| crystal | symmetry | system | lab value | functional | result |
|---|---|---|---|---|---|
| CaMgBr4 | R-3m | - | - | r²SCAN+rVV10 | crystal density 3.64 g/cc; energy above the lowest-energy combination of other phases 26 meV per atom; E$_{coh}$ per atom 3.64 eV per atom |
| BiLiOS | P4/nmm, #129 | - | - | r²SCAN+D4 | cell volume per atom 18.1 Å³ per atom |
| CuLi$_2$P | P6$_3$/mmc, #194 | - | - | phonons alone in r²SCAN, at 300 K | electronic mean free path ℓ at T = 300 K calculated with r²SCAN 17.1 nm |
| ScPoBr | Pmmn, #59 | - | - | r²SCAN+D4 | net magnetic moment μ 0.00 Bohr magnetons per atom |
| Ca3Sb2I6 | R-3m | - | - | hybrid DFT (HSE06) | calculated minimum vertical gap between the valence and conduction bands 1.15 eV |
| ScTeBr | Pmmn, #59 | - | - | DFT (r2SCAN) | m$_e$* 1.12 m₀ |
| In$_2$Zn$_3$O$_6$ | R3m, #160 | - | - | DFT (r2SCAN) | G-modulus 48 GPa; elastic modulus (E) 130 GPa |
| Ni$_8$Ta$_8$GeSi$_7$ | Pm, #6 | - | - | DFT (r2SCAN) | cell volume per atom 13.3 Å³ per atom |
| Al$_2$YC$_2$ | P6$_3$/mmc, #194 | - | - | DFT (r2SCAN) | cell volume per atom 12.8 Å³ per atom |
| TiPdSr$_2$O$_6$ | P6$_3$/mmc, #194 | - | - | hybrid DFT (HSE06) | calculated minimum vertical gap between the valence and conduction bands 3.42 eV |
| AgPTe$_2$ | R$\bar{3}$m, #166 | - | - | r²SCAN, for the best-conducting or the mean polarisation | photon energy for an interband contribution of 1 to the imaginary permittivity (light polarized along the best-conducting direction or polarization-averaged) 0.32 eV; lowest plasmon energy ħω_p (highest-conductivity or averaged polarization) 16.78 eV |
| CeLi$_2$Br$_2$Cl$_4$ | C2/m, #12 | - | - | the free ion's multiplets | free-ion μ$_{eff}$ of the f ion at 300 K 2.6 μB |
| Li3SeCl | R3m | - | - | r²SCAN+rVV10 | calculated energy band gap 3.80 eV |
| TcSr$_3$N$_3$ | Cmcm, #63 | - | - | DFT (PBEsol) | ΔH$_f$ -0.75 eV per atom |
| SrHgBi | P3m1 | no spin | - | DFT (r2SCAN) | cell volume per atom 32.9 Å³ per atom |
| AlTi$_2$ScC | P4/mmm, #123 | - | - | r²SCAN+rVV10 | net magnetic moment μ 0.00 Bohr magnetons per atom |
| MoNiLi$_3$O$_5$ | P$\bar{1}$, #2 | - | - | DFT (r2SCAN) | cell volume per atom 8.9 Å³ per atom |
| Rb$_2$ZnN$_{12}$ | Pca2$_1$, #29 | - | - | HSE06, on the structure from r²SCAN | high-frequency dielectric constant (HSE06) 2.58 |
| Li$_2$B$_7$N$_5$H$_8$ | P1, #1 | - | - | hybrid DFT (HSE06) | calculated minimum vertical gap between the valence and conduction bands 5.90 eV |
| Ir$_3$Fe | Pm$\bar{3}$m, #221 | - | density 19.3 g/cm³ (chengdeite, X-ray density) | DFT (r2SCAN) | crystal density 19.05 g/cc; energy above the lowest-energy combination of other phases 31 meV per atom; E$_{coh}$ per atom 6.59 eV per atom; DOS at E$_F$ 0.93 per eV per atom |
| BiIrTi | F$\bar{4}$3m, #216 | - | - | r²SCAN+D4, averaged at 300 K | mean hole effective mass m$_h$* 0.89 m₀ |
| Co$_3$ZrB$_2$ | P6/mmm, #191 | - | volume 10.39 Å³/atom (diffraction) | DFT (r2SCAN) | cell volume per atom 10.1 Å³ per atom |
| BN | P4$_2$/mnm, #136 | - | BN (phase not stated): static permittivity 7.1 | r²SCAN+D4 | static dielectric constant 7.1 |
| NbMg$_3$O$_4$N | P1, #1 | - | - | DFT (r2SCAN) | crystal density 4.14 g/cc; E$_{coh}$ per atom 5.61 eV per atom |